Compound & Space group & System & Functional & Remark & Result & experiment \\
\hline
InTe & - & sheet, two layers, turned 180°, Te over In & HSE03 & - & calculated bandgap 1.40 eV & - \\
ZrTaN2 & C2/m & - & TPSS & doubtful: it includes the strain energy of another functional's geometry & formation energy per atom -1.45 eV atom⁻¹ & - \\
AlGaNP & Pc & 2 + 2 superlattice & PET-MAD-S 1.6 (machine-learned potential) & - & K_0 115 GPa & - \\
I2SSb2Te & Pmn2_1 & - & PBE0@PBE & - & calculated bandgap 2.07 eV & - \\
MoS2Se2V & P3m1 & - & LDA & doubtful: it includes the strain energy of another functional's geometry & formation energy per atom -0.90 eV atom⁻¹ & - \\
Al4PAs2Sb & Amm2 & - & GGA-PBE & - & cell volume per atom 24.4 A^3/atom & - \\
PtSe2 & - & sheet, two layers, parallel, Se over a deeper Se & LDA & - & interlayer binding energy E_b of the two sheets 0.345 J m⁻² & - \\
PtTe2 & - & sheet, two layers, turned 180°, Te over Te & r²SCAN & - & calculated bandgap 0.44 eV & - \\
B2FeNi & Pmn2_1 & - & MACE-MPA-0 (machine-learned potential) & - & formation energy per atom -0.29 eV atom⁻¹ & - \\
S2Sn & - & isolated sheet, two layers, turned 180°, S over S & HSE & - & calculated minimum direct band gap 2.561 eV & - \\
CrN2Ti & P4/mmm & 1 + 1 superlattice & MACE-MPA-0 (machine-learned potential) & - & cell volume per atom 8.8 A^3/atom & - \\
CoFeNi2Pt4 & Pmmm & 2 + 2 superlattice & LDA & - & calculated bandgap 0.00 eV & - \\
bcc Fe & Im-3m & - & GGA-PBEsol & - & cell volume per atom 10.8 A^3/atom & volume = 11.78 Å³/atom (298 K, diffraction) \\
AsB4N2P & R3m & 2 + 2 superlattice & GGA-PBE & - & formation energy per atom -0.04 eV atom⁻¹ & - \\
SrBaHf2O6 & P4/mmm & - & MS2 & doubtful: it includes the strain energy of another functional's geometry & formation energy per atom -3.55 eV atom⁻¹ & - \\
CoCuAs2P2 & P1 & 4 + 4 superlattice & MACE-MPA-0 (machine-learned potential) & doubtful: it relaxed to a cell whose proportions differ from the given one's by over 8% & K_0 91 GPa & - \\
Nb2Si4TiZr & Pmmn & 2 + 2 superlattice & PET-MAD-S 1.6 (machine-learned potential) & - & formation energy per atom -0.41 eV atom⁻¹ & - \\
OZr3 & P6_322 & - & revPBE & - & density of states within about 0.4 eV of the Fermi energy 0.681 states/eV per atom & - \\
GaInSSe & - & isolated sheet, two layers, parallel, Se over In & LDA (VWN) & - & calculated bandgap 1.08 eV & - \\
In6P5As & Cm & - & GGA-PBEsol & - & formation energy per atom -0.21 eV atom⁻¹ & - \\
GaSe & - & isolated sheet, two layers, parallel, Se over a hollow & PBE+D3(BJ) & - & ionization potential (IP) 5.46 eV & - \\
GeSb2Te4 & - & isolated sheet, two layers, turned 180°, Te over Te & rev-vdW-DF2 & doubtful & electron affinity 4.39 eV & - \\
SSeZn2 & P-4m2 & - & GGA-PBE & - & formation energy per atom -0.75 eV atom⁻¹ & - \\
CaCo2O4Sr & P4/mmm & 1 + 1 superlattice & PET-OMat-S (machine-learned potential) & - & K_0 100 GPa & - \\